Simulation summary

- In4Te2SeS [P3m1, No. 156]: PET-OMat-S+D3(BJ) (machine-learned potential) K_0 28 GPa
- hexagonal close-packed ruthenium metal: PBEsol K_0 350 GPa [expt.: bulk modulus = 319.1 GPa (hcp, powder, 300 K, XRD compression curve to 151 GPa)]
- gallium antimonide (GaSb) [F-43m, No. 216], fixed InSb cell: MACE-MPA-0+D3(BJ) (machine-learned potential) K_0 18 GPa [expt.: unstrained GaSb (zincblende, F-43m): bulk modulus = 56 GPa]
- cubic perovskite caesium cadmium chloride: MS2 K_0 34 GPa